Simulation summary

| crystal | space group | system | experiment | functional | remark | result |
|---|---|---|---|---|---|---|
| B1 MgO | - | magnesium-site tellurium, 1 in 27 | undoped MgO (Fm-3m): band gap = 7.8 eV | DD-RSH-CAM | - | computed largest energy gap near the Fermi level 4.400 eV; computed occupied-unoccupied gap 4.400 eV |
| In2Ga3As4Sb | I-4m2, no. 119 | - | - | PBEsol | - | heat of formation -0.2 eV/atom |
| Ti2Pt2S3Se5 | Pm | - | - | PBEsol+DMFT | - | maximum PM-phase persistent d-shell moment 0.079 μ_B; largest instantaneous d-electron local moment 1.467 μ_B |
| AlB3P2As2 | P3m1, no. 156 | - | - | r2SCAN | - | a-axis lattice constant 3.404 Å; c-axis length 11.66 Å |
| Ge6SiC | R3m | (11-20) surface, 9.5 Å film | - | PBEsol | - | E_vac − EF 4.6 eV |
| MnCo2Sn | Fm-3m | Pt substituting for Sn, 1 in 8 | - | LDA | doubtful: it includes the strain energy of another functional's geometry | substitution energy E_sub 1.1 eV |
| Cu2SiO3(1 1 0) surface | Cmc2_1, no. 36 | 14.0 Å film | - | HSE06 | - | ⟨dNN⟩ 1.714 Å; separation of the film's two opposite outermost atomic planes 14.01 Å; smallest interatomic separation 1.578 Å |
| Fe5O8 (iron oxide) | - | (110)-oriented film, about 10 Å thick, with Se for the outermost O | - | HSE06 | doubtful | conduction band minimum below the vacuum level 5.8 eV |